First-principles data

HISS predicts that MoW3S8 [P-6m2] has a calculated smallest direct gap of 2.321 eV. As measured, Mo0.25W0.75S2 (alloy, P63/mmc) has an optical gap of 1.9 eV (1 layer, reflectance contrast at room temperature).

hybrid DFT (HSE06) predicts that RbInSe [Cmcm] (+2% uniaxial strain along [010]) (remark: doubtful: the run may have ended in a false, metastable or unconverged electronic or spin state) has a calculated smallest direct gap of 0.389 eV, an energy relative to the unstrained cell of 1.536 meV/atom and a uniaxial stress, positive in tension of 1.123 GPa.

hybrid DFT (HSE06) gives CaSnTe₂ [P4/mmm, #123] (ε_biax = -1.5% in the (001) plane) (remark: doubtful) a calculated smallest direct gap of 0.524 eV.

hybrid DFT (HSE06) predicts that Sc₂AlN₃ [P3̄m1, #164] (+2.4% equibiaxial strain in (0001), other strain components zero) has a calculated smallest direct gap of 3.023 eV.

hybrid DFT (HSE06) gives RbNaLi2Se2 [P4mm] a calculated smallest direct gap of 2.904 eV.

hybrid DFT (HSE06) predicts that Ba2HfZrO6 [Fm-3m] (-2% biaxial strain in the (001) plane) has a calculated smallest direct gap of 4.899 eV, an energy relative to the unstrained cell of 15.27 meV/atom and a mean in-plane stress, positive in tension of -8.465 GPa.

evGW0@r²SCAN predicts that tetradymite-type Bi₂Te₂Se [R3̄m, #166] has a calculated smallest direct gap of 0.675 eV. When Bi2Te2Se (R-3m) is measured, the band gap is 0.3 eV (n-type).

TASK gives ordered Zn₀.₅Hg₀.₅S [Pmn2₁, #31] (ε_biax = +0.75% in the (001) plane) a calculated smallest direct gap of 1.742 eV.

DFT (r2SCAN) predicts that CsYSe₂ [R3̄m, #166] (using the CsLaSe₂ cell parameters) has a calculated smallest direct gap of 2.883 eV.

hybrid DFT (HSE06) predicts that PbTl₂Se₂O₈ [R3̄m, #166] has a calculated smallest direct gap of 5.093 eV.

M06-SX predicts that silicon tetrabromide [I4̄2m, #121] has a calculated smallest direct gap of 6.155 eV.

HISS gives YLuInF₇ [Amm2, #38] (using the LuScInF₇ cell parameters) a calculated smallest direct gap of 5.599 eV.

hybrid DFT (HSE06) predicts that ordered Sn₀.₀₆₂₅Ge₀.₇₅Si₀.₁₈₇₅ [P3m1, #156] has a calculated smallest direct gap of 0.194 eV.

rev-vdW-DF2 gives ordered GaSe₀.₅S₀.₅ [R3m, #160] (+1% [11̄00] uniaxial strain) a calculated smallest direct gap of 0.981 eV.

CAM-B3LYP predicts that ordered Sc₀.₂₅In₀.₂₅Ga₀.₅N [P3m1, #156] has a calculated smallest direct gap of 5.192 eV.

evGW@r²SCAN gives HfSSe [P2₁/m, #11] a calculated smallest direct gap of 2.187 eV.